Calculations on Ni1 O4 W1 (space group No. 13) with r2SCAN0 (remark: in its own antiferromagnetic order) yield a net spin moment of 0.0 μ_B/atom.

Calculations on Hg3 Se4 Tl2 (space group No. 15) with MS2 yield a formation energy of -0.2 eV atom⁻¹.

Calculations on monoclinic W18O49 with B3LYP yield a formation energy of -2.3 eV atom⁻¹. As measured, W18O49 (P2/m) has a formation enthalpy of -13800 kJ/mol (monoclinic).

With r2SCAN+rVV10, we obtain for Heusler Ni2TiSn an a-axis lattice constant of 6.047 angstrom. Experiment gives Ni2TiSn (Fm-3m) a = 6.09 Å (L2_1).

With PBE0, we obtain for B2 TiRu an a-axis lattice constant of 3.056 angstrom. In experiments on TiRu (Pm-3m), a = 3.06 Å.

Calculations on CsCl-type TmCd with r2SCAN meta-GGA yield an isotropic modulus of rigidity of 32.8 GPa, an orientation-averaged Young's modulus of 84.4 GPa, a ν_iso of 0.289, a C11 of 88.7 GPa, a C12 of 55.6 GPa and a C13 of 55.6 GPa.

With revPBE+D3, we obtain for cubic Laves phase MgCu2 an a-axis lattice constant of 6.847 angstrom. Experiment gives it a = 7.037 Å (293 K, X-ray diffraction).

Calculations on As1 Rb3 S11 Ta2 (space group No. 9) with r2SCAN+D3 yield an a-axis lattice constant of 14.497 angstrom, a unit-cell edge length b of 12.803 angstrom, a lattice parameter c of 9.606 angstrom and a lattice angle β of 99.42 degrees.

With r2SCAN meta-GGA, we obtain for double perovskite Cs2TlAgBr6 a V/N of 35 A^3/atom.

Calculations on Co2 O5 Sr2 (space group No. 46) with DFT-LDA yield a V/N of 12 A^3/atom. As measured, it has a volume of 13.36 Å³/atom (diffraction).

With r2SCAN, Reuss's bound, as under hydrostatic pressure, we obtain for paraelectric SbSI (space group No. 62) a compression modulus of 13 GPa.

Calculations on chalcopyrite CdGeP2 (space group I-42d) with DFT (PBE) yield a formation energy of -0.1 eV atom⁻¹. Measurements on it find a formation enthalpy of -97.2 kJ/mol.